First-principles data

When unstrained ZrN (Fm-3m) is measured, the volume is 11.99 Å³/atom (diffraction).
Q: What does MACE-MPA-0 (machine-learned potential) give for rock-salt ZrN (Fm3̄m, #225) (+3% (001) biaxial strain)?
A: The atomic volume is 12.8 A^3/atom.

Q: What does DFT-PBE give for W₈Cr₂Re₅ (P4₂/mnm, #136)?
A: The atomic volume is 15.6 A^3/atom.

Q: What does MACE-MPA-0 (machine-learned potential) give for a 2D sheet of ordered In₀.₅Ga₀.₅Se (under an in-plane biaxial strain of +4%)?
A: The lowest q = 0 optical phonon frequency ν_opt (minus sign if imaginary) is 47.65 cm-1.

Task: estimate the DFT-PBEsol result for W2Ta3 (Fmmm).
Answer: near-Fermi-level density of states (DOS, window half-width ≈ 0.2 eV) 0.826 states/eV per atom

Task: estimate the DFT-PBEsol result for CoFeB (Ima2).
Answer: crystallographic density D_x 8.136 g/cc, mean nearest-neighbour distance 2.104 Å, cell length a 4.147 Å, lattice parameter b 4.976 Å, c-axis lattice parameter 4.968 Å and mean Fe-site bond distance (CN = 15) 2.447 Å

Q: What does DFT-PBEsol give for CuRuRhNi (F4̄3m, #216) (remark: doubtful)?
A: The near-Fermi-level density of states (DOS, window half-width ≈ 0.2 eV) is 1.089 states/eV per atom.

Task: estimate the r2SCAN+rVV10 result for ZrMoS₄ (P6̄m2, #187).
Answer: atomic volume 20.2 A^3/atom

Task: estimate the PBEsol0 result for TiSiO₄ (Cmmm, #65) (cell parameters taken from SnSiO₄).
Answer: computed energy gap 3.31 eV

When CdGa2O4 (Fd-3m) is measured, the formation enthalpy is -1355 kJ/mol (298 K).
Q: What does DFT-PBE give for CdGa₂O₄ (Cc, #9)?
A: The enthalpy of formation is -1.49 eV/atom.

Q: What does LAK give for BaMgTe4 (P21/c)?
A: The computed minimum direct energy gap is 1.637 eV.

Q: What does DFT-PBE give for ordered GaTe₀.₅Se₀.₅ (P4/mbm, #127)?
A: The enthalpy of formation is -0.34 eV/atom.

Task: estimate the DFT-HSE06 result for a 2D sheet of MoSe₂.
Answer: computed energy gap 1.90 eV

Task: estimate the DFT-PBE result for PtCuSn2 (Pnnm) (+1.5% biaxial strain in the (001) plane).
Answer: longest Pt–neighbour distance in the first coordination sphere 2.769 Å

Q: What does DFT-r2SCAN give for MgCdSSe (Pmm2, #25)?
A: The enthalpy of formation is -1.17 eV/atom.

Task: estimate the DFT-PBE result for orthorhombic NiGe (Pnma).
Answer: enthalpy of formation -0.31 eV/atom

Task: estimate the PET-MAD-S 1.6 (machine-learned potential) result for CsCl-type RuAl (+1.6% strain applied along the [001] axis).
Answer: lowest q = 0 optical phonon frequency ν_opt (minus sign if imaginary) 314.9 cm-1